DFT results

DFT (PBE) gives an ultrathin sheet of GeSe (uniaxial strain εxx = +0.75%, x ∥ shortest lattice vector) an ionization potential of 4.54 eV. DFT (PBE) predicts that Cd3ZnSSe3 (Pm) (biaxially strained by +2.4% in the (001) plane) has a unit cell dimension a of 7.137 angstrom, a cell length b of 4.352 angstrom, a lattice parameter c of 7.188 angstrom, a mass density of 4.996 g cm⁻³, an avg. NN distance rNN of 2.552 angstrom and a minimum first-shell distance around Zn of 2.377 angstrom. DFT (PBE) gives Al3PAsSb (P3m1) a calculated direct gap Eg,dir of 0.553 eV. PET-OMat-S (machine-learned potential) gives CuAu-ordered GaSb0.5As0.5 (biaxially strained by +1% in the (001) plane) a lowest optical phonon frequency at Γ (imaginary shown as negative) of 63.83 cm^-1. PET-MAD-S 1.6 (machine-learned potential) predicts that SnGe6C (P3m1) (+2% [0001] uniaxial strain) has an atomic volume of 21.4 Å^3/atom. DFT (PBEsol) predicts that W5Ge3 (P6_3/mcm) (biaxially strained by +1% in the (10-10) plane) has a density of states within about 0.4 eV of the Fermi energy of 0.697 states/eV per atom, a ΔE vs. the undeformed cell of 3.405 meV/atom and an avg. in-plane stress (+ = tension) of 3.421 GPa. DFT (r2SCAN) predicts that Fe5Pt3Ni4 (Pm) (remark: doubtful: it includes the strain energy of another functional's geometry) has a heat of formation of -0.19 eV per atom. DFT (PBEsol) predicts that AsGa2AlN4 (P-4m2) has a unit cell dimension a of 3.217 angstrom, a lattice parameter c of 9.366 angstrom, a mass density of 5.095 g cm⁻³, an avg. NN distance rNN of 1.960 angstrom, a minimum first-shell distance around As of 2.151 angstrom and a longest As–neighbour distance in the first coordination sphere of 2.151 angstrom. SevenNet-l3i5 (machine-learned potential) predicts that B2 YRh (Pm-3m) (at 4 GPa) has an atomic volume of 19.7 Å^3/atom. Measurements on YRh (Pm-3m) at ambient pressure find a volume of 19.77 Å³/atom (diffraction). DFT (PBE) predicts that hcp Fe (P6_3/mmc) has a lowest optical phonon frequency at Γ (imaginary shown as negative) of 254.2 cm^-1. DFT (PBE) gives YPdIn (F-43m) a heat of formation of -0.65 eV per atom. DFT (PBE) predicts that zinc-blende AlP (F-43m) (biaxially strained by +0.8% in the (001) plane) has a direction-averaged hole mass mh (harmonic mean) of 0.408 mₑ, a ΔE vs. the undeformed cell of 1.008 meV/atom and an avg. in-plane stress (+ = tension) of 0.991 GPa.